{"formula": "Cr2FeCoO6", "sg": "No. 146", "case": "under biaxial strain of +0.5% in the (11-20) plane", "xc": "SevenNet-0 (machine-learned potential)", "strain energy per atom [meV/atom]": 0.343, "avg. in-plane stress (+ = tension) [GPa]": 1.037}
{"formula": "BST50", "sg": "No. 225", "case": "-1.5% uniaxial strain parallel to [111]", "xc": "BLYP", "orientationally averaged effective hole mass (harmonic average) [m_e]": 1.192}
{"formula": "B1 zirconium nitride", "xc": "revTPSS", "atomic volume [Å^3/atom]": 12, "lab value": "volume 11.99 Å³/atom (diffraction)"}
{"formula": "GeSnSbCl", "sg": "No. 38", "xc": "PET-OMAD-S (machine-learned potential)", "frequency of the lowest Γ-point optical mode (negative values denote imaginary frequencies) [cm-1]": 42.39}
{"formula": "ScPb2TaO6", "sg": "No. 25", "xc": "HSEsol", "computed bandgap energy [eV]": 3.4}
{"formula": "Li2FeO3", "sg": "No. 36", "case": "under biaxial strain of +1% in the (100) plane", "xc": "DFT (PBEsol)", "atomic volume [Å^3/atom]": 11}
{"formula": "WMoS2Se2", "sg": "No. 6", "case": "under biaxial strain of -1.5% in the (001) plane", "xc": "r2SCAN+D3(BJ)", "atomic volume [Å^3/atom]": 19}
{"formula": "BaPbZr2O6", "sg": "No. 123", "xc": "DFT (PBE)", "computed bandgap energy [eV]": 3.3}
{"formula": "Li6ZnS4", "sg": "No. 186", "xc": "r2SCAN meta-GGA", "computed bandgap energy [eV]": 3.5}
{"formula": "W2SSe3", "sg": "No. 156", "xc": "PBE+D3(BJ)", "atomic volume [Å^3/atom]": 19}
{"formula": "ZrGe3O8", "sg": "No. 10", "xc": "vdW-DF-cx", "remark": "doubtful", "CBM effective mass [m_e]": 0.26}
{"formula": "BaSrRu2O6", "sg": "Imm2", "xc": "DFT-LDA", "remark": "doubtful: it includes the strain energy of another functional's geometry", "enthalpy of formation [eV atom⁻¹]": -2.1}